Bi₄Sn₄AuPd in C2, monoclinic, superlattice with a 1 + 1 repeat by DFT-r2SCAN → average DOS within approximately ±0.4 eV of the Fermi level 0.454 states/eV per atom
TiRuPtCu in Pmmm by DFT-PBE → computed energy gap 0.0 eV
BaSrO4 in Amm2, 1 + 1 superlattice by DFT-PBEsol → enthalpy of formation -1.9 eV per atom
Al₄RuCuNbTi in Pmm2, orthorhombic, superlattice with a 1 + 1 repeat by PET-OMAD-S (machine-learned potential) → volume 15 Å^3/atom
4H hexagonal elemental silver by DFT-PBE → volume 18 Å^3/atom [observed: volume = 18.04 Å³/atom (diffraction)]
NbTaLi₂O₆ in R3, rhombohedral, superlattice with a 1 + 1 repeat by HSE06@PBE → computed energy gap 5.5 eV
WSSe, isolated sheet, 2L, θ = 180°, S atop Se by DFT-HSE06 (remark: doubtful) → conduction band minimum below the vacuum level 3.1 eV
GaSe, sheet by LAK (remark: doubtful: it includes the strain energy of another functional's geometry) → enthalpy of formation -0.7 eV per atom
W₂Mo₂S₄Se₃Te in Pm, monoclinic, superlattice with a 1 + 1 repeat by r2SCAN+D3(BJ) → enthalpy of formation -0.8 eV per atom
BiCd₄AsCl₂ in P3m1, trigonal, superlattice with a 2 + 2 repeat by DFT-PBE → ρ 4.996 g/cm^3, average nearest-neighbor distance ⟨dNN⟩ 2.742 Å, cell length a 4.661 Å, lattice parameter c 28.43 Å, mean separation ⟨d⟩ between arsenic and its 4 closest neighbors 2.662 Å, mean separation ⟨d⟩ between bismuth and its 4 closest neighbors 2.800 Å
AlBN2 in P3m1 by DFT-PBEsol → effective mass of electrons 0.49 m_0
Al₂AsP in P3m1, trigonal, superlattice with a 3 + 3 repeat by DFT-r2SCAN → direction-averaged hole mass mh (harmonic mean) 0.397 m_0